{"compound": "arsenic trioxide", "space_group": "C2", "method": "r2SCAN+D3(BJ)", "volume [Å³/atom]": 17, "measured": "As2O3 (P21/c): volume 16.56 Å³/atom (diffraction)"}
{"compound": "KBaSb", "space_group": "P63/mmc", "method": "PET-OMAD-S (machine-learned potential)", "volume [Å³/atom]": 37}
{"compound": "Pd3Ga", "space_group": "P63/mmc", "method": "optB86b-vdW", "volume [Å³/atom]": 15}
{"compound": "Ga4Fe4N", "space_group": "I4/mmm", "method": "SevenNet-0 (machine-learned potential)", "volume [Å³/atom]": 12}
{"compound": "Mo4CoNi3Ge4", "space_group": "Pm", "method": "DFT-PBEsol", "volume [Å³/atom]": 13}
{"compound": "Sc10CoNi", "space_group": "P-1", "method": "DFT (r2SCAN)", "volume [Å³/atom]": 22}
{"compound": "tritin tetroxide", "space_group": "Pbam", "method": "DFT (r2SCAN)", "volume [Å³/atom]": 17}
{"compound": "ordered Zr0.5Ti0.5Se3", "space_group": "P-1", "method": "rev-vdW-DF2", "volume [Å³/atom]": 23}